First-principles data

Ge3Si8C (space group Cm, No. 8) (uniaxial [100] strain of -1.5%) was studied in GFN1-xTB (tight binding), where its mean atomic volume equals 21.2 Å3/atom.
3R-MoSe2 (+1% equibiaxial strain in (0001)) was studied in LDA, where its mean atomic volume equals 19.9 Å3/atom.
Within PBE, H4CoO2BrCl (space group Cm, No. 8) (spin polarisation off) is found to have a mean atomic volume of 12.8 Å3/atom.
Within PBEsol, NbZr3O8 (space group R-3m, No. 166) is found to have a mean atomic volume of 10.6 Å3/atom.
Within PET-OMat-S (machine-learned potential), Co4GaGe3 (space group Pmc2_1, No. 26) (P = 3 GPa) is found to have a mean atomic volume of 13.1 Å3/atom.
Mg2GePBr3 (space group P4/mmm) was studied in PBE+D3, where its mean atomic volume equals 23.8 Å3/atom.
Co2PtPdSi2 (space group P-4m2, No. 115) (uniaxial [001] strain of +4.5%) was studied in PET-OMAD-S (machine-learned potential), where its mean atomic volume equals 13.6 Å3/atom.
Within PBE, ordered Ba0.5Sr0.5ZrO3 (space group Cmmm, No. 65) is found to have a mean atomic volume of 14.7 Å3/atom.
Within r2SCAN, Na2PdC2 (space group P-3m1) (at 5 GPa) is found to have a mean atomic volume of 16.0 Å3/atom.
Within PBEsol, Y2GaVO7 (space group Cm) (-2.25% uniaxial strain along [010]) is found to have a mean atomic volume of 14.2 Å3/atom.
Cs4AgF5 (space group C2/m, No. 12) was studied in PBE, where its mean atomic volume equals 29.7 Å3/atom.
TiNbAlC (space group P-6m2, No. 187) (+0.8% equibiaxial strain in (0001)) was studied in rev-vdW-DF2, where its mean atomic volume equals 14.3 Å3/atom.
Within PBE, antifluorite Mg2Pb (P = 2 GPa) is found to have a mean atomic volume of 26.3 Å3/atom. In experiments on Mg2Pb (Fm-3m) at ambient pressure, the volume is 26.38 Å³/atom (293 K, diffraction).
Cu6SnMoS8 (space group Pm, No. 6) (-1% equibiaxial strain in (001)) was studied in PBEsol, where its mean atomic volume equals 18.2 Å3/atom.
kesterite-type Cu2ZnSiS4 was studied in PBEsol, where its mean atomic volume equals 17.7 Å3/atom. As measured, Cu2ZnSiS4 (Pmn21) has a volume of 18.26 Å³/atom (296 K, diffraction).
Si5C3 (space group P-43m, No. 215) was studied in PBE, where its mean atomic volume equals 12.8 Å3/atom.
Cd2Sn2GeO8 (space group C2/m, No. 12) was studied in MACE-MPA-0 (machine-learned potential), where its mean atomic volume equals 14.3 Å3/atom.
PbAl4 (space group R-3m, No. 166) was studied in PET-OMat-S (machine-learned potential), where its mean atomic volume equals 20.7 Å3/atom.
Within PET-OMat-S (machine-learned potential), Co2NiSi6 (space group I4/mmm) (+1% biaxial strain in the (001) plane) is found to have a mean atomic volume of 13.0 Å3/atom.
GeSn2N4 (space group Pm, No. 6) was studied in PET-OMat-S+D3(BJ) (machine-learned potential), where its mean atomic volume equals 14.9 Å3/atom.
Ga2Al4As3Sb3 (space group Cm, No. 8) (-1.5% equibiaxial strain in (100)) was studied in PBEsol, where its mean atomic volume equals 25.4 Å3/atom.
delta-MoN (space group P63mc) (-0.5% uniaxial strain along [0001]) was studied in PET-OMAD-S (machine-learned potential), where its mean atomic volume equals 9.8 Å3/atom. As measured, unstrained MoN (P63mc) has a volume of 10.01 Å³/atom (diffraction).
tetragonal SnO (+1.5% equibiaxial strain in (001)) was studied in rev-vdW-DF2, where its mean atomic volume equals 18.2 Å3/atom. When unstrained SnO (P4/nmm) is measured, the volume is 18.13 Å³/atom (296 K, diffraction).
La2Y2Si3 (space group P-6m2, No. 187) (P = 1.5 GPa) was studied in PBE, where its mean atomic volume equals 30.6 Å3/atom.
Within PBEsol, Th2BiN2 (space group I4/mmm, No. 139) (P = 2 GPa) is found to have a mean atomic volume of 22.0 Å3/atom. Measurements on Th2BiN2 (I4/mmm) at ambient pressure find a volume of 22.62 Å³/atom (diffraction).
Within PBEsol, HfMoCN (space group R3m, No. 160) is found to have a mean atomic volume of 10.9 Å3/atom.
CdPTe3 (space group C2/m, No. 12) was studied in PBE+D3(BJ), where its mean atomic volume equals 29.7 Å3/atom.
Fe3Co2Ni (space group Cmmm, No. 65) was studied in PBE, where its mean atomic volume equals 11.5 Å3/atom.
Within PET-MAD-S 1.6 (machine-learned potential), W2MoO9 (space group P-3m1, No. 164) (-0.75% equibiaxial strain in (0001)) is found to have a mean atomic volume of 13.6 Å3/atom.
Within MACE-MPA-0 (machine-learned potential), Ta2O5 (space group Pmmn, No. 59) (P = 10 GPa) is found to have a mean atomic volume of 13.6 Å3/atom. As measured, Ta2O5 (Pmmm) at ambient pressure has a volume of 12.73 Å³/atom (diffraction).
CoCuAl6 (space group P-6m2, No. 187) was studied in EAM (force field), where its mean atomic volume equals 16.6 Å3/atom.
A-type Y2O3 was studied in LAK, where its mean atomic volume equals 13.9 Å3/atom. As measured, Y2O3 (Ia-3) has a volume of 14.87 Å³/atom (diffraction).